compound & symmetry & method & remark & formation energy [eV per atom] & observed \\
\hline
Li3TaSe2Te2 & Cmm2 & LDA & doubtful: it includes the strain energy of another functional's geometry & -0.76 & - \\
Td-WSe2 & Pmn21 & optB88-vdW & - & -0.46 & WSe2 (P63/mmc): formation enthalpy = -185.3 kJ/mol, or -0.6402 eV/atom (298 K) \\
Ta5TiC3 & P3m1 & r2SCAN-L & doubtful: it includes the strain energy of another functional's geometry & -0.68 & - \\
Pd3Sn & Pmmn & HSE06 & - & -0.67 & - \\
ordered InTe0.25Se0.5S0.25 & Cm & rVV10 & - & -0.45 & - \\
AsGaIn3N2Sb & Cm & PBEsol & - & 0.04 & - \\
ordered Zr0.5Ti0.5Si & Pmc2_1 & HSE06 & - & -0.89 & - \\
Ag4Cl5Li & I4/m & r2SCAN & - & -0.92 & - \\
D0c AlPt3 & - & HSE06 & - & -0.85 & AlPt3 (P4/mbm): formation enthalpy = -280 kJ/mol, or -0.7255 eV/atom (quoted from the de Boer 1988 and Pretorius 1991 compilations) \\
AsO5Ta & P4/n & PBEsol & - & -2.06 & - \\
AsGaO4 & Cmmm & vdW-DF-cx & doubtful: it includes the strain energy of another functional's geometry & -1.42 & AsGaO4 (P3121): formation enthalpy = -240.6 kcal/mol (298 K) \\
TiPtAuLi & I-4m2 & PBEsol & - & -0.61 & - \\
AlInMgSe4 & I-4 & PET-MAD-S 1.6 (machine-learned potential) & - & -1.05 & - \\
S5Te3TiW3 & P3m1 & GAM & doubtful: it includes the strain energy of another functional's geometry & -0.19 & - \\
InPdTiZn & F-43m & r2SCAN & - & -0.38 & - \\
MgScPtCu & F-43m & rSCAN & doubtful: it includes the strain energy of another functional's geometry & -0.72 & - \\
BiIn4NP2 & P3m1 & PET-MAD-S 1.6 (machine-learned potential) & - & -0.02 & - \\
AuPtRhTi & Pmmm & MS-B86bl & - & -0.71 & - \\
Br2Cl2GeIn2 & Immm & LDA & doubtful: it includes the strain energy of another functional's geometry & -0.83 & - \\
TiPt & Cmcm & optB88-vdW & doubtful: it includes the strain energy of another functional's geometry & -0.93 & - \\
Ag3ScY & Cmcm & r2SCAN+D3(BJ)-ATM+SOC & - & -0.28 & - \\
ZrNiCuIn & F-43m & PBEsol & - & -0.38 & - \\
Pd2NiGe4 & R-3m & PBEsol & - & -0.29 & - \\
ordered Ga0.5Al0.5Sb & P-4m2 & r2SCAN & - & -0.24 & - \\
Sn4SSe2Te & P4mm & PBEsol & - & -0.38 & - \\
Ni2Si2Ti & I4/mmm & PBEsol & - & -0.71 & - \\
NiCu3In2 & P-3m1 & r2SCAN & - & 0.00 & - \\
Sb3ScSe6 & R3m & PET-OMat-S+D3(BJ) (machine-learned potential) & - & -0.62 & - \\
RhSrZn & Imma & optB86b-vdW & - & -0.36 & - \\
CuHfTi & P4/mmm & r2SCAN & - & -0.12 & - \\
Al7P3As2Sb2 & R3m & r2SCAN & - & -0.52 & - \\
Na2NbO3F & I4mm & LDA & doubtful: it includes the strain energy of another functional's geometry & -2.80 & - \\